First-principles data

| Crystal | Space group | Functional | Volume per atom [Å^3/atom] | experiment |
|---|---|---|---|---|
| CoGa2VTe6 | Pc | r²SCAN+rVV10 | 26.8 | - |
| C2CuGaO6 | #5 | r²SCAN+U+rVV10 | 12.2 | - |
| InMo3N5 | #25 | r²SCAN | 11.4 | - |
| Ru3Au5 | Pmn21 | r²SCAN | 16.3 | - |
| Ag2BiGeO5 | P-1 | r²SCAN+rVV10 | 14.4 | - |
| vanadium monoxide | #13 | r²SCAN+U | 10.0 | VO (Fm-3m): volume = 8.57 Å³/atom (diffraction) |
| MoF4 | Fdd2 | r²SCAN+U+rVV10 | 13.4 | - |
| Cr6Pt | C2/m | r²SCAN | 13.4 | - |
| Ag2BGaO4 | #14 | r²SCAN | 11.3 | - |
| Ag2TaSbO6 | Pmn21 | r²SCAN+rVV10 | 13.7 | - |
| FeNi2Ge2 | Cm | r²SCAN | 13.3 | - |
| Au2SbSe3 | #8 | r²SCAN+rVV10 | 24.6 | - |